DFT results

We ran DFT-LDA on HfTiGe₂ in Amm2 and found that its ΔEf is -0.54 eV/atom.
We ran PBE+D3(BJ) on MgB₂Br₈ in P-3m1 and found that its ΔEf is -0.75 eV/atom.
We ran PET-OMat-S (machine-learned potential) on SnSi₂ in P6/mmm and found that its ΔEf is 0.41 eV/atom.
We ran GGA-PBEsol on ScAl₃O₆ in Cm and found that its ΔEf is -3.01 eV/atom.
We ran r²SCAN on Cs₂SnSe₃ in C2/m and found that its ΔEf is -1.11 eV/atom.
When Cu₃SbP₂Cl₂ in Fmm2 is calculated with GGA-PBE, the ΔEf is -0.10 eV/atom.
When Sr2SbVO6 in P4/mmm is calculated with revPBE (remark: doubtful: it includes the strain energy of another functional's geometry), the ΔEf is -2.11 eV/atom.
When V3BiO4F6 in I4/mmm is calculated with PBE+U, the ΔEf is -2.58 eV/atom.
We ran GGA-PBE on LaRu₃Sn₂ in P6/mmm and found that its ΔEf is -0.15 eV/atom.
We ran PET-OMAD-S+D3(BJ) (machine-learned potential) on NaBiSSe in I4₁md and found that its ΔEf is -0.79 eV/atom.
When HfNbCN in P3m1 is calculated with SevenNet-l3i5 (machine-learned potential), the ΔEf is -1.11 eV/atom.
We ran MACE-MPA-0 (machine-learned potential) on Pb₂TiZrO₆ in Fm-3m and found that its ΔEf is -2.49 eV/atom.
When BaCd₃Te₄ in Pm-3m is calculated with GGA-PBE, the ΔEf is -0.48 eV/atom.
We ran MACE-MPA-0 (machine-learned potential) on PdCuSn₂ in Pnnm and found that its ΔEf is -0.28 eV/atom.
When GeSi₅C₅Sn in Cm is calculated with r²SCAN (remark: doubtful: it includes the strain energy of another functional's geometry), the ΔEf is 0.18 eV/atom.
We ran SevenNet-0+D3(BJ) (machine-learned potential) on Sr₂TiSnO₆ in I4/m and found that its ΔEf is -2.83 eV/atom.
When NbOSe in Cmmm is calculated with GGA-PBE, the ΔEf is -1.50 eV/atom.
When WC-type VN is calculated with DFT-LDA (remark: doubtful: it includes the strain energy of another functional's geometry), the ΔEf is -1.62 eV/atom. Measurements on VN (Fm-3m) find a formation enthalpy of -217.2 kJ/mol (298 K).
When SrMn₄O₇ in C2/c is calculated with PBE+U, the ΔEf is -2.07 eV/atom.
We ran r²SCAN on Cu₂NiSn in Pm (remark: doubtful: it includes the strain energy of another functional's geometry) and found that its ΔEf is -0.03 eV/atom. In the lab, Cu2NiSn (alloy, Fm-3m) shows a formation enthalpy of -56.39 kJ/mol (298 K, tin solution drop calorimetry).
When InGaSeTe in P-3m1 is calculated with MACE-MPA-0+D3(BJ) (machine-learned potential), the ΔEf is -0.38 eV/atom.
We ran r²SCAN on C54 NbSi2 in Fddd (remark: doubtful: it includes the strain energy of another functional's geometry) and found that its ΔEf is -0.50 eV/atom. In the lab, NbSi2 (P6222) shows a formation enthalpy of -32.1 kcal/mol (298 K).
When NbZr₂O₆ in I4/mmm is calculated with SevenNet-0 (machine-learned potential), the ΔEf is -2.96 eV/atom.
We ran GGA-PBE on PtPdTe₄ in P2/m (remark: doubtful: it includes the strain energy of another functional's geometry) and found that its ΔEf is -0.32 eV/atom.